Computed values

SiH4 (monosilane) in I-43m, cubic; DFT (LDA); calculated direct gap Eg,dir 5.765 eV
RbNdO2 in R-3m; DFT-PBEsol; average volume per atom 17.9 Å³ per atom; vs lab value: volume 18.70 Å³/atom (diffraction)